W3MoS2Se6 [P3m1] by rev-vdW-DF2 → volume 19.9 Å³ per atom
Ru$_{2}$Pt$_{2}$GeSi$_{3}$ [Pm], -3% (001) biaxial strain by r²SCAN → volume 14.0 Å³ per atom
GaAlN2 [Pmn21] by GGA-PBE → volume 11.2 Å³ per atom
ordered Ga$_{0.5}$Al$_{0.5}$P [F$\bar{4}$3m] by GFN1-xTB (tight binding) → volume 21.9 Å³ per atom
perovskite SnBaO$_{3}$ by rigid-ion Morse (force field) → volume 14.0 Å³ per atom [lab value: volume 13.87 Å³/atom (diffraction)]
marcasite-type RuAs$_{2}$, +0.75% uniaxial strain parallel to [010] by r²SCAN → volume 16.9 Å³ per atom [lab value: unstrained RuAs2 (Pnnm): volume 16.61 Å³/atom (diffraction)]
Ni$_{2}$PdPtSi$_{4}$ [Pm], -1.2% (010) biaxial strain by PET-OMat-S (machine-learned potential) → volume 13.6 Å³ per atom
SnHfCd$_{2}$O$_{6}$ [I4mm], at 6 GPa by GGA-PBEsol → volume 13.0 Å³ per atom
Co$_{2}$CuTa [P4/mmm] by GGA-PBE → volume 12.5 Å³ per atom
cubic perovskite SrCoO3 [Pm-3m] by GGA-PBEsol → volume 10.8 Å³ per atom [lab value: volume 11.23 Å³/atom (diffraction)]
Li5F3Cl2 [R-3m], at 3 GPa by r²SCAN → volume 10.7 Å³ per atom
ZnGeN$_{2}$ [P$\bar{6}$m2] by PBE+D3 → volume 13.2 Å³ per atom [lab value: ZnGeN2 (Pna21): volume 11.40 Å³/atom (diffraction)]
ordered Hf$_{0.25}$Zr$_{0.75}$N [Cmmm] by PET-OMat-S (machine-learned potential) → volume 12.0 Å³ per atom
PdTe$_{2}$ [P$\bar{3}$m1], at 1.5 GPa by GGA-PBE → volume 25.0 Å³ per atom [lab value: PdTe2 (P-3m1) at ambient pressure: volume 23.90 Å³/atom (113 K, diffraction)]
zinc-blende AlP [F$\bar{4}$3m] by GGA-PBE → volume 20.9 Å³ per atom
W$_{2}$ZnMgO$_{8}$ [P2], +1% (001) biaxial strain by MACE-MPA-0 (machine-learned potential) → volume 11.7 Å³ per atom
InAlO$_{3}$ [R3c] by MACE-MPA-0 (machine-learned potential) → volume 10.6 Å³ per atom
Ru$_{2}$HfN$_{3}$ [P$\bar{3}$m1] by PET-OMat-S (machine-learned potential) → volume 10.3 Å³ per atom
PbAgCa$_{2}$ [Amm2] by GGA-PBEsol → volume 27.5 Å³ per atom
ordered WS$_{1.25}$Se$_{0.75}$ [P3m1], -0.5% (0001) biaxial strain by PBE+D3(BJ) → volume 18.1 Å³ per atom
monoclinic Nb$_{6}$C$_{5}$ by SevenNet-l3i5 (machine-learned potential) → volume 12.4 Å³ per atom [lab value: volume 12.00 Å³/atom (diffraction)]
TiHfSbP [P6$_{3}$mc] by r²SCAN → volume 19.3 Å³ per atom
CoTi$_{5}$Sb$_{2}$ [I4/mcm], -3% (100) biaxial strain by GGA-PBE → volume 16.8 Å³ per atom
Sn$_{2}$Ag$_{3}$Co$_{3}$ [Pmm2], -1% (100) biaxial strain by GGA-PBE → volume 16.3 Å³ per atom
B2 AlCo, +4.5% uniaxial strain parallel to [111] by DFT-LDA → volume 11.3 Å³ per atom
RhPt [R-3m], -3% biaxial strain in the (10-10) plane by GGA-PBEsol → volume 13.9 Å³ per atom
Sn [Imma] by r²SCAN → volume 27.6 Å³ per atom [lab value: Sn (I41/amd): volume 27.05 Å³/atom (diffraction)]
FeCoPdCu [Pmmm] by SevenNet-l3i5 (machine-learned potential) (remark: doubtful: it relaxed to a cell whose proportions differ from the given one's by over 8%) → volume 12.7 Å³ per atom
TiGaO3 [R3c] by GGA-PBEsol → volume 10.2 Å³ per atom
thortveitite-type Mg$_{2}$As$_{2}$O$_{7}$ by CHGNet 0.3.0 (machine-learned potential) → volume 12.3 Å³ per atom [lab value: volume 11.77 Å³/atom (diffraction)]
NbHfN$_{2}$ [P3m1] by DFT-LDA → volume 13.4 Å³ per atom
CuAuTl$_{2}$O$_{2}$ [C2/m] by GGA-PBEsol → volume 21.1 Å³ per atom